Calculated properties

According to r²SCAN, ScPdP (Pnma) has a formation energy of -1.33 eV per atom. According to r2SCAN+rVV10, Mg₃Sc₄ (I4/mmm) (remark: the magnetic order is undecided) has a net magnetic moment of 0.00 μB per atom. At the an optimally tuned hybrid with spin-orbit coupling level, orthorhombic VInO₄ shows a computed band gap of 5.34 eV. At the r²SCAN level, the (311) facet of In₂Sr₆O (Fm3̄m) shows a surface energy of 0.53 J/m². At the r²SCAN level, the (321) facet of Mo₄VSi₃ (I4/mcm) shows a work function of 4.39 eV. At the r²SCAN level, the (111) surface of YBi3O6 (Ia-3) shows a surface energy of 0.29 J/m². At the r²SCAN level, Cu₂GdLiSb₂ (P3̄m1) shows a formation energy of -0.62 eV per atom. At the r²SCAN level, the (103) facet of Ga₂RhNiLa (P4/nmm) (no spin) shows a work function of 3.85 eV. At the r²SCAN level, the (110) surface of MgGeAs2 (I-42d) shows a semilocal electron affinity of 3.99 eV and a semilocal ionisation energy of 5.21 eV. According to r²SCAN, ZnAg₃F₆ (P2₁/c) has a net magnetic moment of 0.00 μB per atom. According to r2SCAN+rVV10, Sn₃Zn₄K₃Rb₃Se₁₃ (R3m) has a volume of 35.6 Å³ per atom. According to r²SCAN, the (101̄) facet of Tl₂B₂Se₇ (C2/c) has a surface energy of 0.14 J/m². At the r²SCAN level, Hf₃MgN₄ (I4/mmm) shows a bulk modulus of 255 GPa. At the PBEsol level, BiPbTl₂ (P4mm) shows a density of 11.42 g/cm³ and a states at Fermi level of 0.39 per eV per atom. According to HSE06, as a correction to r2SCAN+rVV10, the (001) facet of Ca₄N₂S (Pnma) has an ionisation energy by HSE06 at the most stable face of 2.85 eV and an electron affinity by HSE06 of -0.16 eV. According to r2SCAN+rVV10, ordered Mg₀.₅Hg₀.₅Te (P4̄m2) has a net magnetic moment of 0.00 μB per atom. According to HSE06, Ga4PbSb2Te (I-42m) has a computed least direct gap of 0.21 eV and a computed band gap with spin-orbit coupling of 0.00 eV. At the r²SCAN level, the (101̄) facet of Na₂Te₄O₉ (P1̄) shows a surface energy of 0.31 J/m². According to r²SCAN, CrPb₂O₅ (C2/m) has a volume of 16.2 Å³ per atom. In experiments on it, the volume is 16.09 Å³/atom (diffraction). At the r²SCAN level, GaPt₃Sc₄ (Im3̄m) shows a shear modulus of 47 GPa and a Young's modulus of 125 GPa. At the r2SCAN+rVV10 level, Ba₂O₂F₂ (C2/m) shows an elongation of the equilibrium shape of 1.055, a flatness of the equilibrium shape of 1.14, a share of the equilibrium shape on its main form of face of 49 %, a mean surface energy of the equilibrium shape of 0.50 J/m², a formation energy of a 5 nm particle of -3.098 eV per atom and a sphericity of the equilibrium shape of 0.84. According to r²SCAN, the (10-13) surface of MnPtAl (P63/mmc) has a surface energy of 1.55 J/m². According to r²SCAN, Au₄U (I4/m) has a shear modulus of 21 GPa and a Young's modulus of 59 GPa. At the r²SCAN level, YNi6Si4 (P-6m2) shows a net magnetic moment of 0.00 μB per atom.